First-principles data

r2SCAN+rVV10 predicts that PbSn2GeTe4 (R3m) has a theoretical density of 6.83 g/cc, an E_hull (compound itself excluded from the hull) of 23 meV/atom and a cohesive energy of 3.25 eV/atom.
a hybrid's calculation of manganese's light (HSE06 ΔSCF on r2SCAN+U's structure, scaled to measurement) gives ZnMgSiO4 (R-3) a Mn²⁺ emission energy of 2.37 eV.
the study of doping limits (r2SCAN, against HSE06's band edges) gives SnZn2SiAs4 (I-4) a Fermi-level limit for hole doping, measured upward from the top of the valence band of -0.21 eV and an n-type pinning energy below the CBM of 0.19 eV.
PBEsol, at the ground state's structure predicts that Y3Rb2BO4N2 (R-3m) has a predicted Ce³⁺ 5d level position below the host CBM of 0.48 eV.
r2SCAN+rVV10 gives ThGdRb2O3N (Pm) a ΔHf of -2.52 eV/atom.
r²SCAN predicts that yttrium gold oxide (YAuO3) (Pbcm) has a ΔHf of -2.08 eV/atom.
r²SCAN predicts that a (100) slab of lithium beryllium gallium arsenide (LiBeGaAs2) (P-4m2) has a surface formation energy of 0.69 J/m².
HSE06 gives yttrium tungsten oxide (YWO4) (Cmmm) a maximum on-site magnetic moment of 0.40 μ_B, a net magnetization of 0.00 T and an energy gain of the FM state over the most stable alternative spin configuration of -2 meV per magnetic atom.
DD-RSH-CAM predicts that beryllium pyrophosphate (Pnma) has a theoretical smallest vertical gap relative to the band gap Eg, both from DD-RSH-CAM of 0.02 eV.
r²SCAN predicts that a neutral N vacancy (Vac_N) in manganese vanadium nitride (Mn4VN5) (I4/mmm) has a vacancy-induced change in total magnetic moment of 0.28 μ_B.
r²SCAN gives Al3Be2As3Te2 (Imm2) a theoretical density of 4.22 g/cc, an E_hull (compound itself excluded from the hull) of 15 meV/atom and a cohesive energy of 3.70 eV/atom.
r2SCAN+rVV10 gives Ga3In3Zn4As6Te4 (Pc) a ΔHf of -0.44 eV/atom.
r2SCAN+rVV10 predicts that Al7Ga6MoSb6As7F (R3) has a magnetic moment of 0.00 Bohr magnetons per atom.
HSE06 predicts that magnesium zinc oxide (MgZn3O4) (I-42m) has a theoretical band gap of 3.10 eV. Measurements on MgZn3O4 (alloy, P63mc) find a band gap of 3.83 eV (film, optical absorption).
BEEF-vdW, on RPBE's structures gives the (0001) surface of 1T-MnSe2 (P-3m1) (slab: large) a BEEF-vdW oxygen adsorption energy E_ads of 1.92 eV, an adsorption energy ΔE_ads of OOH calculated with the BEEF-vdW functional of 4.67 eV and a BEEF-vdW adsorption energy of O relative to that of OOH of -2.75 eV.
HSE06 gives Ti2Au2AgNaO6 (Cmcm) a theoretical direct band gap of 2.06 eV and a theoretical band gap including spin-orbit coupling of 1.77 eV.